Computed values

- Ruddlesden-Popper SnBa2O4 (I4/mmm): r2SCAN unit-cell edge length a 4.161 angstrom, lattice parameter c 13.32 angstrom, crystal density 6.586 g/cm^3, mean nearest-neighbour distance 2.236 angstrom [experiment: a = 4.13, c = 13.27 Å; SnBa2O4 (I4/mmm): density = 6.4 g/cm³ (nanostructure, experimental, nanocrystalline powder, hydrostatic in toluene)]
- ZnSiN2 (P3m1), -1% (0001) biaxial strain: PBEsol unit-cell edge length a 3.010 angstrom, lattice parameter c 5.230 angstrom, crystal density 4.915 g/cm^3, mean nearest-neighbour distance 1.773 angstrom, shortest Zn–neighbor distance in the first coordination shell 1.931 angstrom, first-shell Zn bond distance (max.) 2.075 angstrom
- AlScYN3 (P3m1), -1% (0001) biaxial strain: PBEsol unit-cell edge length a 3.148 angstrom, lattice parameter c 7.736 angstrom, crystal density 5.074 g/cm^3, mean nearest-neighbour distance 2.197 angstrom, shortest N–neighbor distance in the first coordination shell 2.127 angstrom, first-shell N bond distance (max.) 2.333 angstrom
- hcp Ag (P63/mmc), +3% uniaxial strain along [1-100]: PBEsol unit-cell edge length a 2.925 angstrom, lattice parameter c 4.657 angstrom, crystal density 10.63 g/cm^3, mean nearest-neighbour distance 2.826 angstrom, shortest Ag–neighbor distance in the first coordination shell 2.826 angstrom, first-shell Ag bond distance (max.) 2.925 angstrom [experiment: unstrained Ag (P63/mmc): a = 2.93, c = 4.79 Å (diffraction); unstrained Ag (cubic close-packed, Fm-3m): density = 10.5 g/cm³]
- hexagonal LiO (P63/mmc), +1.5% biaxial strain in the (11-20) plane: PBEsol unit-cell edge length a 3.156 angstrom, lattice parameter c 7.672 angstrom, crystal density 2.328 g/cm^3, mean nearest-neighbour distance 1.791 angstrom, shortest Li–neighbor distance in the first coordination shell 1.964 angstrom, first-shell Li bond distance (max.) 2.177 angstrom [experiment: unstrained LiO (hexagonal, P63/mmc): density = 2.31 g/cm³ (298 K); unstrained LiO (P63/mmc): a = 3.164, c = 7.724 Å (diffraction)]
- AlB2-type TiB2 (P6/mmm), under 1.5 GPa: PBEsol unit-cell edge length a 3.012 angstrom, lattice parameter c 3.177 angstrom, crystal density 4.621 g/cm^3, mean nearest-neighbour distance 1.945 angstrom, shortest Ti–neighbor distance in the first coordination shell 2.356 angstrom, first-shell Ti bond distance (max.) 2.356 angstrom [experiment: TiB2 (P6/mmm) at ambient pressure: a = 3.03, c = 3.23 Å; TiB2 (hexagonal, P6/mmm) at ambient pressure: density = 4.4 g/cm³]
- rocksalt NaF, under 3 GPa: PBEsol unit-cell edge length a 4.547 angstrom, crystal density 2.967 g/cm^3, mean nearest-neighbour distance 2.273 angstrom, shortest Na–neighbor distance in the first coordination shell 2.273 angstrom, first-shell Na bond distance (max.) 2.273 angstrom, change in cell volume -5.191 % [experiment: NaF (Fm-3m) at ambient pressure: density = 2.79 g/cm³ (293 K); NaF (rocksalt, Fm-3m) at ambient pressure: a = 4.623 Å]
- NaCl-type CsF, under 2 GPa: r2SCAN unit-cell edge length a 5.886 angstrom, crystal density 4.948 g/cm^3, mean nearest-neighbour distance 2.943 angstrom, shortest F–neighbor distance in the first coordination shell 2.943 angstrom, first-shell F bond distance (max.) 2.943 angstrom, change in cell volume -6.263 % [experiment: CsF (NaCl structure, Fm-3m) at ambient pressure: density = 4.627 g/cm³; CsF (cF8, Fm-3m) at ambient pressure: a = 6.01 Å]
- zircon-type LuPO4 (I41/amd), at 6 GPa: PBEsol unit-cell edge length a 6.699 angstrom, lattice parameter c 5.910 angstrom, crystal density 6.759 g/cm^3, mean nearest-neighbour distance 1.651 angstrom, shortest O–neighbor distance in the first coordination shell 1.540 angstrom, first-shell O bond distance (max.) 1.540 angstrom [experiment: LuPO4 (I41/amd) at ambient pressure: a = 6.792, c = 5.954 Å (diffraction), density = 6.5 g/cm³ (single crystal, Ce-activated)]
- GaCaSiH (P3m1), -3% (0001) biaxial strain: PBEsol unit-cell edge length a 3.932 angstrom, lattice parameter c 4.716 angstrom, crystal density 3.653 g/cm^3, shortest Ca–neighbor distance in the first coordination shell 2.291 angstrom, first-shell Ca bond distance (max.) 2.291 angstrom [experiment: unstrained GaCaSiH (P3m1): a = 4.091, c = 4.763 Å (diffraction)]
- NaI (Fm-3m), at 1.5 GPa: PBEsol unit-cell edge length a 6.241 angstrom, crystal density 4.096 g/cm^3, mean nearest-neighbour distance 3.120 angstrom, shortest Na–neighbor distance in the first coordination shell 3.120 angstrom, first-shell Na bond distance (max.) 3.120 angstrom, change in cell volume -6.952 % [experiment: NaI (NaCl structure, Fm-3m) at ambient pressure: a = 6.462 Å; NaI (NaCl type, Fm-3m) at ambient pressure: density = 3.667 g/cm³ (293 K, X-ray)]
- Al2CuAg (P3m1): r2SCAN unit-cell edge length a 2.850 angstrom, lattice parameter c 8.574 angstrom, crystal density 6.204 g/cm^3, mean nearest-neighbour distance 2.640 angstrom
- rocksalt BaSe: PBEsol unit-cell edge length a 6.550 angstrom, crystal density 5.112 g/cm^3, mean nearest-neighbour distance 3.275 angstrom, average bond length from Se to its 6 closest atoms 3.275 angstrom [experiment: a = 6.6 Å (cubic, 298 K), density = 5.02 g/cm³ (cubic, 298 K)]
- GaBPSb (P3m1): PBEsol unit-cell edge length a 3.742 angstrom, lattice parameter c 6.267 angstrom, crystal density 5.098 g/cm^3, mean nearest-neighbour distance 2.148 angstrom, shortest Ga–neighbor distance in the first coordination shell 2.329 angstrom, first-shell Ga bond distance (max.) 2.329 angstrom
- Al2Ni (P-3m1): PBEsol unit-cell edge length a 2.781 angstrom, lattice parameter c 6.048 angstrom, crystal density 4.617 g/cm^3, mean nearest-neighbour distance 2.454 angstrom
- rocksalt ZrN (Fm-3m), under 7.5 GPa: PBEsol unit-cell edge length a 4.513 angstrom, crystal density 7.606 g/cm^3, mean nearest-neighbour distance 2.256 angstrom, shortest Zr–neighbor distance in the first coordination shell 2.256 angstrom, first-shell Zr bond distance (max.) 2.256 angstrom, change in cell volume -2.599 % [experiment: ZrN (Fm-3m) at ambient pressure: a = 4.575 Å; ZrN (cubic, Fm-3m) at ambient pressure: density = 7.3 g/cm³ (293 K)]
- Mg2CaN2 (P-3m1): PBEsol unit-cell edge length a 3.525 angstrom, lattice parameter c 6.038 angstrom, crystal density 2.982 g/cm^3, mean nearest-neighbour distance 2.208 angstrom [experiment: a = 3.54, c = 6.091 Å]
- NbP (I41md), at 12 GPa: PBEsol unit-cell edge length a 3.274 angstrom, lattice parameter c 10.99 angstrom, crystal density 6.986 g/cm^3, mean nearest-neighbour distance 2.473 angstrom, shortest P–neighbor distance in the first coordination shell 2.473 angstrom, first-shell P bond distance (max.) 2.481 angstrom [experiment: NbP (NbP type, room-temperature phase, I41md) at ambient pressure: a = 3.325, c = 11.38 Å; NbP (tetragonal, I41md) at ambient pressure: density = 6.5 g/cm³ (298 K)]
- PdTe2 (P-3m1): PBEsol unit-cell edge length a 4.041 angstrom, lattice parameter c 5.065 angstrom, crystal density 8.384 g/cm^3, mean nearest-neighbour distance 2.697 angstrom, shortest Te–neighbor distance in the first coordination shell 2.697 angstrom, first-shell Te bond distance (max.) 2.697 angstrom [experiment: a = 4.028 Å (Cd(OH)2 (C6) type), density = 8.29 g/cm³ (CdI2 type, polycrystal)]
- wurtzite ZnO (P6_3mc), under 2 GPa: PBEsol unit-cell edge length a 3.217 angstrom, lattice parameter c 5.193 angstrom, crystal density 5.806 g/cm^3, mean nearest-neighbour distance 1.961 angstrom, shortest Zn–neighbor distance in the first coordination shell 1.961 angstrom, first-shell Zn bond distance (max.) 1.968 angstrom [experiment: ZnO (P63mc) at ambient pressure: a = 3.25, c = 5.2 Å; ZnO (wurtzite, P63mc) at ambient pressure: density = 5.7 g/cm³ (300 K)]
- YAlN2 (P3m1): PBEsol unit-cell edge length a 3.460 angstrom, lattice parameter c 5.439 angstrom, crystal density 4.239 g/cm^3, mean nearest-neighbour distance 1.978 angstrom, shortest Y–neighbor distance in the first coordination shell 2.140 angstrom, first-shell Y bond distance (max.) 2.328 angstrom
- Sc2Al (P63/mmc): PBEsol unit-cell edge length a 4.850 angstrom, lattice parameter c 6.088 angstrom, crystal density 3.130 g/cm^3, mean nearest-neighbour distance 2.881 angstrom [experiment: a = 4.888, c = 6.166 Å (Ni2In type, powder, X-ray diffraction)]
- cubic perovskite TaKO3, under 15 GPa: PBEsol unit-cell edge length a 3.906 angstrom, crystal density 7.468 g/cm^3, mean nearest-neighbour distance 2.115 angstrom, shortest Ta–neighbor distance in the first coordination shell 1.953 angstrom, first-shell Ta bond distance (max.) 1.953 angstrom, change in cell volume -6.180 % [experiment: TaKO3 (Pm-3m) at ambient pressure: a = 3.984 Å (X-ray powder diffraction); TaKO3 (cubic perovskite, Pm-3m) at ambient pressure: density = 7.012 g/cm³]
- InAlP2 (P3m1), -4.5% biaxial strain in the (0001) plane: PBEsol unit-cell edge length a 3.817 angstrom, lattice parameter c 6.751 angstrom, crystal density 3.973 g/cm^3, mean nearest-neighbour distance 2.373 angstrom, shortest Al–neighbor distance in the first coordination shell 2.346 angstrom, first-shell Al bond distance (max.) 2.347 angstrom
- B2 RhY (Pm-3m): PBEsol unit-cell edge length a 3.383 angstrom, crystal density 8.223 g/cm^3, mean nearest-neighbour distance 2.930 angstrom [experiment: a = 3.407 Å (experimental lattice constant quoted from Seipler et al.)]
- NaNCO (R3m): r2SCAN unit-cell edge length a 3.561 angstrom, lattice parameter c 15.07 angstrom, crystal density 1.957 g/cm^3, mean nearest-neighbour distance 1.504 angstrom, shortest Na–neighbor distance in the first coordination shell 2.420 angstrom, first-shell Na bond distance (max.) 2.452 angstrom [experiment: a = 3.576, c = 15.1 Å, density = 1.937 g/cm³ (F5_1 type)]
- GaAlN2 (P3m1), +1.2% biaxial strain in the (0001) plane: PBEsol unit-cell edge length a 3.186 angstrom, lattice parameter c 5.069 angstrom, crystal density 4.649 g/cm^3, mean nearest-neighbour distance 1.919 angstrom, shortest Ga–neighbor distance in the first coordination shell 1.948 angstrom, first-shell Ga bond distance (max.) 1.966 angstrom
- rock-salt YS (Fm-3m): PBEsol unit-cell edge length a 5.458 angstrom, crystal density 4.942 g/cm^3, mean nearest-neighbour distance 2.729 angstrom, average bond length from S to its 6 closest atoms 2.729 angstrom [experiment: a = 5.47 Å (NaCl type, at 1:1 composition, vacancies on both sublattices), density = 4.95 g/cm³ (cubic, theoretical density)]
- half-Heusler ZnLiP: PBEsol unit-cell edge length a 5.674 angstrom, crystal density 3.756 g/cm^3, mean nearest-neighbour distance 2.457 angstrom, average bond length from P to its 8 closest atoms 2.457 angstrom [experiment: a = 5.779 Å (experimental value quoted from Pearson's Handbook)]
- bcc W: PBEsol unit-cell edge length a 3.154 angstrom, crystal density 19.47 g/cm^3, mean nearest-neighbour distance 2.731 angstrom, average bond length from W to its 8 closest atoms 2.731 angstrom [experiment: a = 3.165 Å (cubic, 293 K, asymmetric X-ray film method), density = 19.35 g/cm³ (A2)]
- perovskite NiCaH3: PBEsol unit-cell edge length a 3.478 angstrom, crystal density 4.019 g/cm^3, mean nearest-neighbour distance 1.883 angstrom [experiment: a = 3.553 Å (powder XRD)]
- delta-TiH2 (Fm-3m): r2SCAN unit-cell edge length a 4.405 angstrom, crystal density 3.877 g/cm^3, mean nearest-neighbour distance 1.907 angstrom, min. NN distance for Ti 1.907 angstrom [experiment: a = 4.46 Å (face-centered cubic, hydrogen-rich phase, composition presumed TiH2), density = 3.752 g/cm³ (fcc)]